{"formula": "ordered Sn₁.₅GeSi₀.₅N₄", "sg": "R3m", "case": "uniaxial [11̄00] strain of +1%", "xc": "HSE06", "computed band gap [eV]": 1.96}
{"formula": "V₆NO", "sg": "R3̄", "xc": "RPA@PBEsol", "remark": "doubtful: it includes the strain energy of another functional's geometry", "formation energy [eV per atom]": -0.82}
{"formula": "Sc₅Hf₃C₈", "sg": "R3̄m", "case": "with the lattice vectors of Sc₅Hf₃N₈", "xc": "r²SCAN", "density of states within about 0.4 eV of the Fermi level [states/eV per atom]": 0.471}
{"formula": "Sc₄As₃S", "sg": "Cmmm", "xc": "HISS", "volume [Å³ per atom]": 19.6}
{"formula": "elemental selenium", "sg": "R3̄", "case": "1.5 GPa", "xc": "HSE06+D3", "computed smallest direct gap [eV]": 2.275, "experiment": "Se (P3221) at ambient pressure: smallest direct gap = 1.95 eV (at an unstated temperature)"}
{"formula": "ScMnGe", "sg": "Pnma", "xc": "HSE06", "remark": "not the ground state", "volume [Å³ per atom]": 18.2}
{"formula": "LuGa₂Al₄P₇", "sg": "Imm2", "xc": "r²SCAN", "computed band gap [eV]": 1.28}
{"formula": "MgHfPtZn", "sg": "P4₂/mmc", "case": "+1.2% (001) biaxial strain", "xc": "LDA (VWN)", "computed band gap [eV]": 0.00}
{"formula": "V₂FeNi₅", "sg": "Cmmm", "xc": "MACE-MPA-0 (machine-learned potential)", "lowest optical phonon at the zone centre (negative if imaginary) [cm⁻¹]": 104.6}
{"formula": "ordered ScZr₀.₅Ti₀.₅Co₂", "sg": "P4/mmm", "case": "+1.2% (100) biaxial strain", "xc": "PBEsol", "net magnetic moment [μB per atom]": 0.26}
{"formula": "Pb₄TiRuO₈", "sg": "Cmmm", "xc": "LAK", "net magnetic moment [μB per atom]": 0.14}
{"formula": "roquesite (copper indium disulfide)", "case": "6 GPa", "xc": "LDA", "volume [Å³ per atom]": 19.0, "experiment": "CuInS2 (I-42d) at ambient pressure: volume = 21.04 Å³/atom (diffraction)"}
{"formula": "BiGa₂FeO₆", "sg": "R3", "case": "with the lattice vectors of BiIn₂FeO₆", "xc": "r²SCANh", "computed band gap [eV]": 2.33}
{"formula": "Hf₄N₃", "sg": "C2/m", "case": "-2% (001) biaxial strain", "xc": "PBEsol", "volume [Å³ per atom]": 12.7}
{"formula": "BaLaMnO₄", "sg": "I4mm", "xc": "SCAN", "density of states within about 0.2 eV of the Fermi level [states/eV per atom]": 0.135, "spin polarisation near the Fermi level [%]": 100, "largest spin moment on one atom [μB]": 3.737}
{"formula": "wurtzite MgS", "sg": "P63mc", "case": "started as wurtzite", "xc": "PBEsol", "shear modulus (Hill average) [GPa]": 17.81, "Young's modulus (Hill average) [GPa]": 48.48, "elastic constant C11 [GPa]": 85.10, "elastic constant C12 [GPa]": 50.48, "elastic constant C13 [GPa]": 44.08}
{"formula": "D03 Fe₃Ge", "case": "+2% (110) biaxial strain", "xc": "PBEsol", "net magnetic moment [μB per atom]": 1.32, "experiment": "unstrained Fe3Ge (Fm-3m): saturation moment per atom = 1.323 μB (saturation magnetisation)"}
{"formula": "CaRuPb2O6", "sg": "R3", "case": "R3 order with 71% unlike pairs", "xc": "HSE06", "net magnetic moment [μB per atom]": 0.20}
{"formula": "WPbO4", "sg": "P213", "xc": "PBEsol", "volume [Å³ per atom]": 16.5, "experiment": "WPbO4 (I41/a): volume = 15.28 Å³/atom (diffraction)"}
{"formula": "NaAlS₂", "sg": "R3m", "xc": "TASK", "mean electron effective mass [electron masses]": 0.45}
{"formula": "Au₂Ni₂TeO₆", "sg": "C2/m", "xc": "r²SCAN", "remark": "not the ground state; doubtful: so small a gap may close between the k-points", "computed band gap [eV]": 0.09}
{"formula": "monoclinic nickel tungsten oxide", "case": "-1% (010) biaxial strain", "xc": "HSE06", "largest spin moment on one atom [μB]": 1.725, "median energy of the optical transitions [eV]": 8.079, "experiment": "NiWO4 (P2/c): ordered moment = 2.25 μB (for Ni, by neutron diffraction, on a single crystal)"}
{"formula": "TiNb₂Si₂C₅", "sg": "P3m1", "case": "with the lattice vectors of ZrNb₂Si₂C₅", "xc": "vdW-DF2", "density of states within about 0.2 eV of the Fermi level [states/eV per atom]": 0.424}
{"formula": "TaAu6Ni", "sg": "P4/mmm", "xc": "PBEsol", "formation energy [eV per atom]": 0.14}
{"formula": "Li₂BaAsP", "sg": "I4mm", "xc": "r²SCAN", "volume [Å³ per atom]": 21.0}
{"formula": "CoRu₂", "sg": "Cmcm", "xc": "HSE03", "density of states within about 0.2 eV of the Fermi level [states/eV per atom]": 0.836}
{"formula": "Cs2Zn2AsP", "sg": "P-6m2", "xc": "HSE06", "computed smallest direct gap [eV]": 1.139, "median energy of the optical transitions [eV]": 4.355}
{"formula": "ordered BaZr₀.₅Ti₀.₅O₃", "sg": "P4/mmm", "xc": "PBEsol", "median energy of the optical transitions [eV]": 7.038}
{"formula": "ordered Cd₀.₈Zn₀.₂S₀.₆Te₀.₄", "sg": "Cm", "xc": "r²SCAN", "mean distance from the Zn site to its 4 nearest neighbours [Å]": 2.559}
{"formula": "KAuBa₂Sb₂", "sg": "P6̄m2", "xc": "HSE06", "computed band gap [eV]": 0.00}
{"formula": "YLuTi₂O₇", "sg": "C2", "xc": "r²SCAN", "volume [Å³ per atom]": 14.5}
{"formula": "C₁₂H₁₄Cl₂N₂O₈", "sg": "P1̄", "case": "3 GPa", "xc": "rVV10", "computed smallest direct gap [eV]": 3.271}